First-principles data

With DFT (r2SCAN), we obtain for trigonal Ca₂SrF₆ in P-3m1 a volume of 14.3 Å^3/atom. Calculations on cubic SiSn in F-43m with DFT-PBEsol yield a volume of 26.9 Å^3/atom. Calculations on neutral antisite In on the Ga sublattice (InGa) in rhombohedral ZnGaInO₄ in R3m (pure-element reservoirs, 28-atom supercell) with DFT-PBEsol yield an E_form of 1.39 eV. Calculations on PdSeS in P21/c with r2SCAN+rVV10 yield a lattice parameter along the a axis of 5.596 angstrom, a b-axis lattice constant of 5.706 angstrom and a c-axis lattice parameter of 7.728 angstrom. With DFT (r2SCAN), we obtain for the (010) surface of ZrGeO4 in Cmmm (16.7 Å film) an electron affinity of 5.87 eV. Calculations on tetragonal MgGeAs₂ in I-42d with DFT (r2SCAN) yield a highest zone-center phonon frequency of the computed cell of 294.6 cm⁻¹. In the lab, PbSe (Fm-3m) shows a volume of 28.71 Å³/atom (diffraction). Calculations on orthorhombic PbSe in Cmcm with r2SCAN+rVV10 yield a volume of 28.3 Å^3/atom. Calculations on the (11-20) facet of stumpflite (PtSb) (t_film = 8.5 Å) with SevenNet-0 (machine-learned potential) yield an E_surf of 0.57 J/m². Calculations on rhombohedral TaSTe in R3m with LDA (VWN) yield a density of electronic states g(E) within roughly 0.2 eV on either side of the Fermi level of 0.981 states/eV per atom and an avg. Fermi velocity v_F of 2.187 10⁵ m/s. Calculations on the (11-20) surface of MgZn2Te3 in P3m1 (8.9 Å film) with DFT-PBEsol (remark: doubtful: it includes the strain energy of another functional's geometry) yield an E_surf of 0.32 J/m². Measurements on GaAl3O6 (alloy, R-3c) find a band gap of 7.88 eV (film, XPS energy-loss onset). Calculations on a neutral vacancy on the O sublattice (VO) (site 5 of 6) in monoclinic GaAl₃O₆ in Cm (supercell size: 40 atoms) with PBE+D3 yield a computed width of the largest electronic gap close to E_F of 2.561 eV and a computed electronic gap between occupied and empty levels of 2.561 eV. Calculations on rhombohedral PdPtK₄(11-20) surface in R-3m (t_film = 10.7 Å) with vdW-DF yield a computed minimum direct band gap of 1.041 eV.